DFT results

According to DFT-HSE06, a (100) thin film of BaZn2InSn intermetallic (thickness t ≈ 9 Å (ordered-cell indices), Ag substitution at the outermost In sites) has a density of states within about 0.2 eV of the Fermi energy of 0.348 states/eV per atom.
At the r²SCAN-L level, Ti substituting for Pt in NiAs-type PtSn (P63/mmc) (1 in 16) shows a density of states within about 0.4 eV of the Fermi energy of 0.420 states/eV per atom.
At the BLYP level, the (101) face of Ti3FeIr2 intermetallic (P4/mmm) (14.0 Å thick layer) shows a density of states within about 0.2 eV of the Fermi energy of 0.803 states/eV per atom.
At the DFT-HSE06 level, NaCl-type CdS shows an average volume per atom of 20.3 Å3/atom. Experimentally, CdS (F-43m) has a volume of 24.81 Å³/atom (diffraction).
At the SevenNet-0 (machine-learned potential) level, RbScO2 (rubidium scandium oxide) (I-42d) shows a formation energy of -2.74 eV/atom.
At the DFT-HSE06 level, a neutral molybdenum vacancy (V_Mo) (site 2 of 3) in Nb6Mo5Al intermetallic (C2/m) (24-atom supercell, elemental reference states) (remark: doubtful: it includes the strain energy of another functional's geometry) shows a formation energy E_f of 3.27 eV.
According to DFT-HSE06, the (010) face of CaAuBiSe3 (calcium gold bismuth selenide) (P2_1/m) (8.1 Å thick layer) has an E_vac − E_CBM of 3.64 eV.
At the HISS level, a neutral W-on-Mo antisite in a sheet of WMoSe2Te2 (36-atom cell) shows a theoretical largest energy gap near the Fermi level of 1.697 eV and a theoretical energy gap between occupied and unoccupied states of 1.697 eV.
At the DFT-r2SCAN level, ordered Hf2.5Zr0.5Cu5 (I4mm) shows a D_calc of 10.96 g cm⁻³, an average nearest-neighbor distance ⟨d_NN⟩ of 2.659 Å, a unit-cell edge length a of 4.575 Å, a lattice parameter c of 23.44 Å, an average distance between Zr and its 9 nearest neighbours of 2.807 Å and an average distance between Hf and its 9 nearest neighbours of 2.751 Å.
At the DFT-HSE06 level, arsenic-site selenium (Se_As) in AlB3P3As (Pm) (substituted fraction x = 1/8) (remark: doubtful: it includes the strain energy of another functional's geometry) shows a substitution energy E_sub of 1.42 eV.
According to DFT-PBEsol, sulfur-site bromine (Br_S) in AgSO4 (P-1) (substituted fraction x = 1/6) has a density of states within about 0.4 eV of the Fermi energy of 0.313 states/eV per atom.
According to r²SCANh, yttrium-site lutetium (Lu_Y) in SrY2O4 (strontium yttrium oxide) (Fd-3m) (substituted fraction x = 1/8) has a theoretical largest energy gap near the Fermi level of 5.016 eV and a theoretical energy gap between occupied and unoccupied states of 5.016 eV. As measured, undoped SrY2O4 (Pnma) has a band gap of 6.1 eV (vacuum-ultraviolet reflectance).